orthorhombic MoB; DFT (r2SCAN); lattice constant a 3.146 Å; lattice constant b 8.495 Å; lattice constant c 3.083 Å; density 8.606 g/cm³; mean distance to the nearest neighbour 2.082 Å; shortest distance from B to its first shell of neighbours 1.847 Å; vs experiment: a = 3.142, b = 8.496, c = 3.072 Å (on the paper's own axes), density 8.4 g/cm³ (β)